hybrid DFT (HSE06) predicts that Mn6FeInO2 in No. 225 (-3.6% (001) biaxial strain, out-of-plane dimension fixed) has a maximum site-projected spin moment of 3.989 μ_B. r2SCAN+rVV10 predicts that Cs2FeF5 in No. 123 has a maximum site-projected spin moment of 4.117 μ_B. r2SCAN-L gives Ta7Co in No. 229 (in the unit cell of V7Co) a maximum site-projected spin moment of 0.001 μ_B. hybrid DFT (HSE06) predicts that grattarolaite (Fe3PO7) in No. 160 (remark: not the ground state) has a maximum site-projected spin moment of 4.256 μ_B. When it is measured, the ordered moment is 4.3 μB (rhombohedral, non-centrosymmetric, powder, for Fe). r2SCAN+rVV10 predicts that MnS6F2 in No. 12 (ferromagnetic) has a maximum site-projected spin moment of 4.555 μ_B. r2SCAN-L gives CsRb2MnO4 in No. 82 (in the unit cell of CsRb2ReO4) a maximum site-projected spin moment of 1.597 μ_B. DFT-PBEsol gives CoGa2S4 in I-4 (spins 120° spiral) a maximum site-projected spin moment of 2.098 μ_B and a total energy relative to the calculation initialised with parallel magnetic moments of -11.40 meV per Co atom. hybrid DFT (HSE06) gives MnNbO3 in R-3 a maximum site-projected spin moment of 4.506 μ_B. hybrid DFT (HSE06) predicts that CsMnBr3 (cesium manganese bromide) in No. 194 ((0001) biaxial strain, ε = -2%) (remark: not the ground state) has a maximum site-projected spin moment of 4.614 μ_B. In the lab, unstrained CsMnBr3 (CsNiCl3 type, P63/mmc) shows an ordered moment of 3.5 μB (for Mn, 4.5 K). DFT (r2SCAN) predicts that CaMn2O5 in No. 59 (+1% uniaxial strain parallel to [001]) has a maximum site-projected spin moment of 2.689 μ_B, a ΔE vs. the undeformed cell of 0.238 meV/atom and a uniaxial stress (tension positive) of 1.038 GPa. mBEEF predicts that SrRuFeO6 in No. 163 has a maximum site-projected spin moment of 2.444 μ_B. hybrid DFT (HSE06) predicts that Sr2CrO3H in No. 71 (remark: not the ground state) has a maximum site-projected spin moment of 2.390 μ_B.